Computed values

Q: What does PET-OMAD-S (machine-learned potential) give for Ta2Co (I4/mcm) (+1.5% uniaxial strain along [110])?
A: The mean atomic volume is 15.1 Å³/atom.
In experiments on unstrained Ta2Co (I4/mcm), the volume is 15.49 Å³/atom (diffraction).

Q: What does r2SCAN give for Cu4SnPbS4Se2 (Cm)?
A: The mean atomic volume is 21.6 Å³/atom.